Compound  Space group  System  Functional  Remark  Result  expt.
Si2GeS6  Fdd2  -  GGA-PBEsol  -  ΔEf -0.57 eV/atom  -
tetragonal zircon BiVO4  I41/amd  -  r²SCAN  -  a-axis length 7.309 Å; c-axis length 6.454 Å; crystallographic density Dx 6.240 g/cc; nearest-neighbor distance averaged over all atoms 1.829 Å  a = 7.307, c = 6.466 Å, density 6.25 g/cm³ (dreyerite, X-ray)
PSF₃  Pmn2₁, #31  P = 1.5 GPa  PET-MAD-S 1.6+D3(BJ) (machine-learned potential)  -  volume per atom 15.9 Å^3/atom  -
K₂AsBr₅  C2, #5  -  optB88-vdW  -  calculated VBM–CBM gap 2.10 eV  -
WCoPt  Imm2  +1% uniaxial strain along [010]  r²SCAN  without LO-TO splitting  maximum zone-center phonon frequency (no LO-TO splitting) 232 1/cm  -
Ba₂YTaO₆  C2/m, #12  -  r²SCAN  doubtful  reciprocal of the direction-averaged inverse hole effective mass 1.983 m_e  -
TiV  P2₁/m, #11  -  PET-OMat-S (machine-learned potential)  -  volume per atom 15.3 Å^3/atom  -
KNaPb2Br6  R3  -  r²SCAN  -  calculated Eg (direct) 3.192 eV  -